DFT results

Crystal; Symmetry; System; Theory; Remark; Result; observed
Ge₂SbAuTe₅; P3m1, #156; (0001) in-plane biaxial strain of +2%; GGA-PBE; -; "density of states within about 0.2 eV of the Fermi energy 0.660 states/eV per atom; E_strain 3.221 meV/atom; direction-averaged in-plane stress σip (positive for tension) 0.972 GPa"; -
IrNi₃Si₄; Pm, #6; -; GGA-PBEsol; -; density of states within about 0.2 eV of the Fermi energy 0.267 states/eV per atom; -
CuSnO₂; P4/nmm, #129; -; PBE+D3; -; density of states within about 0.2 eV of the Fermi energy 0.335 states/eV per atom; -
InAuSb2; P3m1; on the lattice of InGaSb2; SCAN; -; density of states within about 0.2 eV of the Fermi energy 0.792 states/eV per atom; -
CoAg; P6̄m2, #187; -; GGA-PBE; -; "density of states within about 0.2 eV of the Fermi energy 1.109 states/eV per atom; ⟨vF⟩ 3.047 10⁵ m/s; spin polarisation near the Fermi level -73.58 %; maximum atom-resolved spin moment 1.804 μ_B"; -
SnSSe; R3m, #160; -; vdW-DF-C09; -; "density of states within about 0.2 eV of the Fermi energy 0.358 states/eV per atom; ⟨vF⟩ 6.080 10⁵ m/s"; -
delta-VN; -; -; GGA-PBEsol; -; "density of states within about 0.2 eV of the Fermi energy 0.797 states/eV per atom; ⟨vF⟩ 4.510 10⁵ m/s; modulus of rigidity (Hill average) 176.9 GPa; VRH-averaged elastic modulus E 453.2 GPa; elastic constant C11 694.7 GPa; elastic constant C12 169.9 GPa"; "shear modulus 142 GPa (NaCl type), Young's modulus 380 GPa (cubic, 298 K); VN (Fm-3m): C11 533 GPa (film, line-focus acoustic microscopy); VN (cubic, Fm-3m): C12 121 GPa (epitaxial single-crystal film on MgO(001), 1.2 um thick, SAW velocity directional variation)"
Li₂ScTaCo₄; R3̄m, #166; at the lattice parameters of Li₂ScTaRh₄; rSCAN; -; density of states within about 0.2 eV of the Fermi energy 0.772 states/eV per atom; -
MnFe2Ni; P4/mmm; +2% uniaxial strain along [001]; revPBE; doubtful; "density of states within about 0.2 eV of the Fermi energy 0.974 states/eV per atom; ⟨vF⟩ 3.338 10⁵ m/s; spin polarisation near the Fermi level 10.09 %; maximum atom-resolved spin moment 1.757 μ_B"; -
ordered TaSi₀.₅Ge₁.₅; Amm2, #38; -; r²SCAN; -; density of states within about 0.2 eV of the Fermi energy 0.266 states/eV per atom; -
NbFeN₂; P4̄m2, #115; -; GGA-PBE; doubtful; "density of states within about 0.2 eV of the Fermi energy 0.869 states/eV per atom; ⟨vF⟩ 2.457 10⁵ m/s"; -
ordered Zr₀.₅Ti₀.₅Si; Pmn2₁, #31; (010) in-plane biaxial strain of +1.6%; GGA-PBE; -; "density of states within about 0.2 eV of the Fermi energy 0.308 states/eV per atom; E_strain 6.752 meV/atom; direction-averaged in-plane stress σip (positive for tension) 4.134 GPa"; -
In2Ga3As3Bi2; R3m; -; MS2; -; density of states within about 0.2 eV of the Fermi energy 0.152 states/eV per atom; -
Mn₂Fe₂PtNi₃; Amm2, #38; +1% uniaxial strain parallel to [100]; WC; -; "density of states within about 0.2 eV of the Fermi energy 0.868 states/eV per atom; spin polarisation near the Fermi level -33.45 %; maximum atom-resolved spin moment 3.131 μ_B"; -
SrCa₆Si; P4/mmm, #123; -; GGA-PBEsol; doubtful: the k-mesh, or the interpolation on it, may be too coarse; density of states within about 0.2 eV of the Fermi energy 0.829 states/eV per atom; -
MoMn₃Zn₄; P4/mmm, #123; -; GGA-PBEsol; -; "density of states within about 0.2 eV of the Fermi energy 0.555 states/eV per atom; spin polarisation near the Fermi level -14.05 %; maximum atom-resolved spin moment 3.052 μ_B"; -
Hf₂TiN₂O; I4/mmm, #139; -; GGA-PBE; -; density of states within about 0.2 eV of the Fermi energy 0.476 states/eV per atom; -
LaAgZn; P-6m2; +2% uniaxial strain along [11-20]; GGA-PBE; -; "density of states within about 0.2 eV of the Fermi energy 0.750 states/eV per atom; E_strain 1.663 meV/atom; uniaxial stress σ (positive in tension) 1.285 GPa"; -
AuCo₄Al₅; Cm, #8; -; SCAN; -; "density of states within about 0.2 eV of the Fermi energy 0.442 states/eV per atom; spin polarisation near the Fermi level -22.16 %; maximum atom-resolved spin moment 1.418 μ_B"; -
FeBiAsS; P4/nmm, #129; -; GGA-PBEsol; -; "density of states within about 0.2 eV of the Fermi energy 0.564 states/eV per atom; spin polarisation near the Fermi level -40.12 %; maximum atom-resolved spin moment 2.224 μ_B"; -
PbSiGe₂; R3m, #160; -; GGA-PBEsol; -; "density of states within about 0.2 eV of the Fermi energy 0.161 states/eV per atom; ⟨vF⟩ 6.126 10⁵ m/s"; -
A15 Nb₃Ga; -; -; LDA (VWN); -; density of states within about 0.2 eV of the Fermi energy 1.496 states/eV per atom; -
Ag₂NiSn; Fm3̄m, #225; P = 6 GPa; DFT-LDA; -; "density of states within about 0.2 eV of the Fermi energy 0.452 states/eV per atom; ⟨vF⟩ 7.200 10⁵ m/s"; -
ordered Zn₀.₅Cd₀.₅O; P4/mmm, #123; (100) in-plane biaxial strain of +1.2%; GGA-PBEsol; -; "density of states within about 0.2 eV of the Fermi energy 0.120 states/eV per atom; E_strain 2.357 meV/atom; direction-averaged in-plane stress σip (positive for tension) 2.710 GPa"; -